First-principles data

TiVO3 (R3c, rhombohedral) by r2SCAN => largest local spin magnetic moment μ_spin 2.129 μ_B
olivine LiMnPO4, uniaxially strained by +3% along [001] by r2SCAN (remark: not the ground state) => largest local spin magnetic moment μ_spin 4.577 μ_B [experimental value: unstrained LiMnPO4 (Pnma): ordered moment 4.29 μB (for Mn)]
NbFeBi (F-43m, cubic), at the lattice parameters of NbFeSb by BLYP => largest local spin magnetic moment μ_spin 0.000 μ_B, ν_VRH 0.350, longitudinal wave velocity of the polycrystalline aggregate 4.808 km s⁻¹, polycrystalline shear wave velocity 2.307 km s⁻¹, Debye characteristic temperature from elastic data 292.3 K
Na2CoGeO4 (Pmn21), spins alternating (001) planes by mBJ => largest local spin magnetic moment μ_spin 2.773 μ_B [experimental value: Na2CoGeO4 (phase not stated): ordered moment 3 μB (for Co, 1.2 K)]
MnTe (R-3m) by PBEsol+U => largest local spin magnetic moment μ_spin 4.496 μ_B [experimental value: MnTe (NiAs type, P63/mmc): ordered moment 5 μB (for Mn)]
AgCrS2 (R3m, rhombohedral), under biaxial strain of -4.5% in the (0001) plane, other dimensions fixed by PBEsol => largest local spin magnetic moment μ_spin 2.718 μ_B, E(ε) − E(0) 45.21 meV per atom, mean in-plane normal stress in the tension-positive convention -9.768 GPa [experimental value: AgCrS2 (R3m): ordered moment 2.66 μB (for Cr, at 1.5 K, by neutron diffraction, on a powder)]
AgNiHfO4 (Imma, orthorhombic) by PBE+U => largest local spin magnetic moment μ_spin 1.690 μ_B
La2TiInO6 (R-3, rhombohedral) by PBEsol => largest local spin magnetic moment μ_spin 0.677 μ_B
KCrO2 (C2/m) by PBEsol => largest local spin magnetic moment μ_spin 2.597 μ_B
Gd5Sb2O10Br (C2/m, monoclinic) by PBE+U => largest local spin magnetic moment μ_spin 6.840 μ_B
V2S3Se (P3m1), on the lattice of Hf2S3Se by PBE+D3(BJ) => largest local spin magnetic moment μ_spin 1.182 μ_B
Sr2CoWS6 (Fm-3m, cubic), at 8 GPa by revTPSS => largest local spin magnetic moment μ_spin 0.885 μ_B